- Al5Cu6Ta in Cmmm, No. 65: DFT (PBEsol) (remark: without LO-TO splitting) top optical phonon 370 cm-1
- In2Ga2PSb3 in P-4m2: N12 (remark: without LO-TO splitting) top optical phonon 291 cm-1
- rock-salt yttrium monoselenide in Fm-3m, No. 225: DFT (LDA) (remark: without LO-TO splitting) top optical phonon 220 cm-1
- Au3F7Fe in Cmmm, No. 65: PET-OMat-S (machine-learned potential) (remark: doubtful: it relaxed to a cell whose proportions differ from the given one's by over 8%; without LO-TO splitting) top optical phonon 498 cm-1
- Al3As2In3Sb4 in P3m1, No. 156: PET-OMat-S (machine-learned potential) (remark: without LO-TO splitting) top optical phonon 344 cm-1
- Al2As3Ga2Sb in R3m, No. 160: DFT (PBEsol) (remark: without LO-TO splitting) top optical phonon 365 cm-1
- Cl3CsGa in Fm-3m, No. 225: SevenNet-0 (machine-learned potential) (remark: without LO-TO splitting) top optical phonon 251 cm-1
- Nb5CoSi2 in P-4m2: PET-OMat-S (machine-learned potential) (remark: without LO-TO splitting) top optical phonon 304 cm-1
- GeNO2Y in I2_12_12_1, No. 24: DFT (PBEsol) (remark: without LO-TO splitting) top optical phonon 865 cm-1
- CoFe2Pt3 in Cmmm, No. 65: EAM (force field) (remark: without LO-TO splitting) top optical phonon 238 cm-1
- V4Mo3Ru in P4/mmm: PET-OMat-S (machine-learned potential) (remark: without LO-TO splitting) top optical phonon 313 cm-1
- BC2Sc2 in I4/mmm, No. 139, -0.75% (001) biaxial strain: MACE-MPA-0 (machine-learned potential) (remark: without LO-TO splitting) top optical phonon 1326 cm-1
- MgCo2AsP in I4mm: MACE-MPA-0 (machine-learned potential) (remark: without LO-TO splitting) top optical phonon 369 cm-1
- AlFeMnRu in F-43m, No. 216: MACE-MPA-0 (machine-learned potential) (remark: not the ground state; without LO-TO splitting) top optical phonon 334 cm-1
- CoNb4 in Ibam, No. 72: MACE-MPA-0 (machine-learned potential) (remark: without LO-TO splitting) top optical phonon 285 cm-1
- P4SO6 in P21/c, at 2 GPa: rVV10 (remark: without LO-TO splitting) top optical phonon 900 cm-1
- Ti3Ir in P4/mmm: GAM (remark: without LO-TO splitting) top optical phonon 286 cm-1
- Ba4PtP in P2/m: PET-OMat-S (machine-learned potential) (remark: without LO-TO splitting) top optical phonon 202 cm-1
- Ag2F8IrSr in P2/m, No. 10: SevenNet-l3i5 (machine-learned potential) (remark: doubtful: it relaxed to a cell whose proportions differ from the given one's by over 8%; without LO-TO splitting) top optical phonon 536 cm-1
- Cd4S3Te3Zn2 in P3m1, No. 156: PET-OMat-S+D3(BJ) (machine-learned potential) (remark: without LO-TO splitting) top optical phonon 311 cm-1
- Ge4Ir5Ni2 in P3m1, No. 156: MACE-MPA-0 (machine-learned potential) (remark: without LO-TO splitting) top optical phonon 250 cm-1
- Ga2Pt2Sn in P-3m1, No. 164: PET-OMat-S (machine-learned potential) (remark: without LO-TO splitting) top optical phonon 220 cm-1
- Ni4PdTi in F-43m, No. 216: EAM (force field) (remark: without LO-TO splitting) top optical phonon 411 cm-1
- Co6Si4Ti in P-6m2, No. 187: PET-OMat-S (machine-learned potential) (remark: without LO-TO splitting) top optical phonon 452 cm-1
- I4KNa3 in Cmmm, No. 65: DFT (PBEsol) (remark: without LO-TO splitting) top optical phonon 165 cm-1
- FeSeO4 in Cmcm: CHGNet 0.3.0 (machine-learned potential) (remark: not the ground state; doubtful: it relaxed to a cell whose proportions differ from the given one's by over 8%; without LO-TO splitting) top optical phonon 700 cm-1
- AgGeLiTe4Zn in I-4, No. 82: PET-OMAD-S (machine-learned potential) (remark: without LO-TO splitting) top optical phonon 364 cm-1
- K2YBiS4 in P2/m: PET-OMAD-S (machine-learned potential) (remark: without LO-TO splitting) top optical phonon 258 cm-1
- AuCaCuGeS4 in C2, No. 5: PET-OMAD-S+D3(BJ) (machine-learned potential) (remark: without LO-TO splitting) top optical phonon 409 cm-1
- orthorhombic silicon diselenide, under biaxial strain of +3% in the (001) plane, other dimensions fixed: rev-vdW-DF2 (remark: without LO-TO splitting) top optical phonon 486 cm-1; vs experiment: unstrained SiSe2 (bulk chain structure of edge-sharing tetrahedra, Ibam): highest zone-centre phonon = 515 cm⁻¹ (Raman)
- Ru7Rh2Ni in P3m1: MACE-MPA-0 (machine-learned potential) (remark: without LO-TO splitting) top optical phonon 242 cm-1
- C2N4O4S3 in C2/c, No. 15: rVV10 (remark: without LO-TO splitting) top optical phonon 1454 cm-1